Computed values

Q: What does an optimally tuned hybrid with spin-orbit coupling give for HgZn2BeTe4 (I-42m)?
A: The calculated electronic band gap is 1.98 eV.

Task: estimate the r2SCAN result for SmScS3 (Pnma).
Answer: bulk modulus K 81 GPa

Q: What does r2SCAN+U give for CoSbO4 (I41md)?
A: The ρ_calc is 6.27 g cm⁻³.

Task: estimate the r2SCAN+rVV10 result for the (0001) surface of Ta2Mo2O11 (R-3m).
Answer: ionisation energy I at the semilocal level 9.01 eV and CBM depth below vacuum (semi-local functional) 5.91 eV

Q: What does r2SCAN give for SrZrAsN (P4/nmm)?
A: The volume per atom is 22.6 Å^3/atom.

Task: estimate the r2SCAN result for Sr3P2O (R-3c).
Answer: volume per atom 23.9 Å^3/atom

Task: estimate the PBEsol result for WRuPd (R-3m).
Answer: formation energy -0.01 eV/atom

Task: estimate the r2SCAN result for CoCuBeSi (F-43m).
Answer: highest magnetic moment on any atom 0.66 Bohr magnetons, volume magnetization μ_0M 0.00 T, magnitude of the spin polarization at the Fermi level 0.00 % and energy of the lowest non-ferromagnetic order relative to the ferromagnetic state -19 meV per magnetic atom

Task: estimate the r2SCAN+rVV10 result for ordered W0.5Mo0.5S2 (Pmma).
Answer: calculated electronic band gap 0.99 eV
In experiments on W0.5Mo0.5S2 (alloy, P63/mmc), the band gap is 1.4 eV (photoluminescence at ambient conditions).

Task: estimate the HSE06 result for SrCrF4 (I4/mcm).
Answer: calculated min. direct gap 4.99 eV

Task: estimate the r2SCAN result for the (110) surface of AmTe (Fm-3m).
Answer: electron work function 3.14 eV

Q: What does r2SCAN+rVV10 give for Mg10Cd4SnTe16 (Imm2)?
A: The wavenumber of the lowest optical phonon at the Γ point is 29 cm-1 and the ω_max(Γ) with LO–TO splitting is 293 cm-1.